Calculated properties

r2SCAN+D3(BJ)-ATM run on MgCd2Zn3O6 (space group C2) (remark: doubtful: it includes the strain energy of another functional's geometry) finished: formation energy from the elements = -1.65 eV atom⁻¹
MACE-MPA-0 (machine-learned potential) run on L10 NiPt (space group P4/mmm) finished: Voigt–Reuss–Hill shear modulus = 84.78 GPa, isotropic Young's modulus in the Voigt–Reuss–Hill (VRH) scheme = 225.8 GPa
GGA-PBEsol run on Al6As3SbP2 (space group Cm), (010) slab, 12.1 Å film finished: surface energy = 0.90 J m-2
r²SCAN run on Mg3ZnO4 (space group R-3m), N substituting for O (next to 6 Mg), 1 in 36 (remark: doubtful: it includes the strain energy of another functional's geometry) finished: substitutional energy = 6.01 eV
PBE+D3(BJ) run on Sr2CuO4 (space group I4/mmm), (001) slab, 18.1 Å film (remark: doubtful) finished: average DOS within approximately ±0.2 eV of the Fermi level = 0.454 states/eV per atom
GGA-PBEsol run on Sb2STe2, 2D form finished: highest phonon frequency at q = 0 for the cell used in the calculation = 228.6 cm-1
GGA-PBE run on Pd3AuInSn (space group P3m1), neutral palladium-site vacancy (next to 3 Au, 2 In, 3 Pd and 3 Sn), 36-atom cell finished: average outward breathing displacement of the defect's nearest neighbours = -0.065 Å, maximum change in position of a host atom = 0.151 Å
DFT-LDA run on R-phase BiFeO3, neutral iron on the bismuth site, 30-atom cell, from the pure elements (remark: doubtful: it includes the strain energy of another functional's geometry) finished: energy of formation = 1.45 eV
GGA-PBEsol run on PtCoOSe (space group R3m), (11-20) surface, 9.2 Å film finished: average nearest-neighbour interatomic distance = 1.999 Å, film thickness t from the outermost nuclear positions = 8.287 Å, shortest interatomic distance d_min = 1.776 Å
r2SCANh run on BaBiO2Cl (space group Cmcm), (100) slab, 5.8 Å film finished: ionization energy = 6.92 eV
AM05 run on TaWMo, (010) thin film, about 14 Å thick (on the ordered crystal's own axes) finished: electron work function = 4.35 eV
DFT-LDA run on MnFeGaAs (space group P21) finished: average DOS within approximately ±0.2 eV of the Fermi level = 0.666 states/eV per atom, spin polarization around the Fermi energy = -57.63 %, highest spin moment of any atom = 2.113 Bohr magnetons
GGA-PBEsol run on InN (space group F-43m), lead-for-indium substitution, 1 in 16 finished: calculated largest gap near EF = 0.267 eV, calculated energy gap between occupied and unoccupied states = 0.000 eV; vs measured: undoped InN (zincblende, F-43m): band gap = 0.61 eV (direct)
HSE06@PBE run on Ta2O5 (space group Cmmm), (010) surface, 13.1 Å film finished: calculated smallest direct gap = 3.784 eV; vs measured: bulk Ta2O5 (Amm2): band gap = 4.0 eV (powder, diffuse reflectance)
GGA-PBE run on Si, (111) slab, 15.8 Å film, hydrogen-capped finished: ionization energy = 4.75 eV
GGA-PBEsol run on chalcopyrite AgInSe2 (space group I-42d), (110) surface, 8.6 Å film finished: calculated band-gap energy = 1.06 eV; vs measured: bulk AgInSe2 (chalcopyrite, I-42d): band gap = 1.24 eV
optB88-vdW run on BiSbSTe2 (space group R3m), 2D form, 2 layers finished: calculated smallest direct gap = 0.517 eV
MACE-MPA-0 (machine-learned potential) run on CoAl3 (space group P4/mmm), zinc-for-cobalt substitution, 1 in 8 finished: substitutional energy = 1.23 eV
r²SCAN run on ordered Sn0.375Ge0.625 (space group Cm) finished: volume per atom = 27.4 Å³ per atom
r²SCAN run on LuNbO4 (space group I41/amd), (110) slab, 10.1 Å film (remark: doubtful: it includes the strain energy of another functional's geometry) finished: surface energy = 0.91 J m-2
r²SCAN run on Li2AuNiO4 (space group I-4m2), (100) slab, 10.8 Å film finished: electron work function = 5.09 eV
GGA-PBEsol run on ordered In0.125Al0.875N (space group P3m1), cadmium-for-aluminum substitution (site 1 of 7), 3.57% Cd (remark: doubtful: the moment doesn't fit the electron count, so bands are partly filled on this k-mesh) finished: calculated largest gap near EF = 1.581 eV, calculated energy gap between occupied and unoccupied states = 0.000 eV
SCAN run on ScAlN2 (space group P3m1), Ge substituting for N (next to 3 Al and 1 Sc), 1 in 18 finished: net magnetic moment of the simulation cell (spin only) = 1 Bohr magnetons, highest spin moment of any atom = 0.290 Bohr magnetons
PBE+D3(BJ) run on tetradymite (Bi2Te2S) (space group R-3m), 2D form, 1 layer finished: CBM depth below vacuum = 4.41 eV